Computed values

Within r2SCAN+rVV10, a neutral iridium vacancy defect (next to 2 Co and 10 Ir) in Ir3Co (space group Pmmm) (32-atom cell, Ir-rich) (remark: doubtful: it includes the strain energy of another functional's geometry) is found to have a formation energy of 2.24 eV.

Within WC, the (100) surface of Mg2Cd3S5 (space group I-4m2) (8.2 Å film) is found to have a VBM depth below vacuum of 6.14 eV.

Within r2SCAN meta-GGA, a (100) slab of Ta2AlO6 (space group P42/mnm) (7.0 Å film) is found to have a mean nearest-neighbour distance of 1.880 Å, a film thickness (nucleus to nucleus) of 6.618 Å and a shortest interatomic distance of 1.781 Å.

A (11-20) slab of Zr2InN (space group R-3m) (8.1 Å film) was studied in r2SCAN meta-GGA, where its work function equals 3.39 eV.

Within HSE03, a (110) slab of Ga2Al3N5 (space group I4/mmm) (8.2 Å film) is found to have a calculated minimum direct band gap of 3.033 eV. In experiments on Ga2Al3N5 (alloy, P63mc), the band gap is 5.0 eV (film, 10 K, band-edge photoluminescence peak).

Within r2SCAN meta-GGA, the (100) surface of BaIrPtGa2 (space group P4/nmm) (10.9 Å film) is found to have a calculated band gap of 0.00 eV.

Arsenic-site carbon (next to 4 In) in In3GaPAs3 (space group P1) (1 in 12) was studied in r2SCAN meta-GGA, where its substitution energy E_sub equals 3.04 eV.

Within r2SCAN meta-GGA, a (10-11) slab of Fe4Co3 (space group R-3m) (10.1 Å film) is found to have a surface energy of 2.96 J/m^2.

A (010) slab of BiMnSe3 (space group P21/m) (12.7 Å film) was studied in HSE06 hybrid DFT, where its mean density of states in a window of roughly ±0.2 eV centred on E_F equals 0.209 states/eV per atom, its spin polarization near E_F equals 98.20 % and its largest local spin magnetic moment μ_spin equals 3.874 μ_B.

NbMo3S4Se4 (space group P-6m2) was studied in r2SCAN+rVV10, where its mean density of states in a window of roughly ±0.4 eV centred on E_F equals 0.213 states/eV per atom.

A (100) slab of SrCu2SiS4 (space group I-42m) (9.2 Å film) was studied in HSE06 hybrid DFT, where its VBM depth below vacuum equals 5.71 eV.

Pb substituting for In in Mg2AgInTe4 (space group I-42m) (1 in 5) was studied in HSE06 hybrid DFT, where its calculated width of the largest electronic gap close to E_F equals 0.910 eV, its total spin magnetic moment of the cell equals 1 μ_B and its largest local spin magnetic moment μ_spin equals 0.148 μ_B.

Sr4Pd3AuZn4 (space group Pm) was studied in PET-OMat-S (machine-learned potential), where its aggregate shear-wave velocity V_S equals 1.693 km/s and its θ_D from elastic constants equals 197.7 K.

A (110) slab of SiGe (space group Fmmm) (12.7 Å film, hydrogen-capped) was studied in HSE06 hybrid DFT, where its EA equals 3.55 eV.

Within SOGGA11-X, Ba2HfSe4 (space group P21/m) is found to have a calculated band gap of 4.71 eV.

A (110) slab of ScHfRhZn (space group P4mm) (4.6 Å film) was studied in DFT-LDA, where its work function equals 3.51 eV.